Computed values

optB88-vdW run on MnVZn [I4mm] finished: mean atomic volume = 12.7 Å^3/atom
r2SCAN+rVV10 run on Sr2H4SeS3 [Cm], -1% uniaxial strain along [001] finished: theoretical band gap Eg = 3.58 eV
MACE-MPA-0 (machine-learned potential) run on CsSnP [R3m] (remark: without LO-TO splitting) finished: highest optical phonon frequency at Γ = 260 cm^-1
r2SCAN+rVV10 run on 2H-MoTe2 [P63/mmc], strained +3.6% in shear between [11-20] and [0001] (remark: without LO-TO splitting) finished: highest optical phonon frequency at Γ = 294 cm^-1 [measured: unstrained MoTe2 (P63/mmc): highest zone-centre phonon 290 cm⁻¹ (micro-Raman)]
hybrid DFT (HSE06) run on Cu4InLu [F-43m], (001) plane strained biaxially by +2.4% (remark: without LO-TO splitting) finished: highest optical phonon frequency at Γ = 251 cm^-1
hybrid DFT (HSE06) run on CGeV2 [R-3m] finished: average DOS within approximately ±0.2 eV of the Fermi level = 0.686 states/eV per atom, average electron speed at the Fermi level = 4.406 10⁵ m/s
r2SCAN+D3(BJ) run on AuCs2F6Li [I4/mmm] finished: mean atomic volume = 17.1 Å^3/atom
DFT (PBEsol) run on AgCuCdSiSe4 [I-4], +3.6% uniaxial strain along [110] finished: mean atomic volume = 23.6 Å^3/atom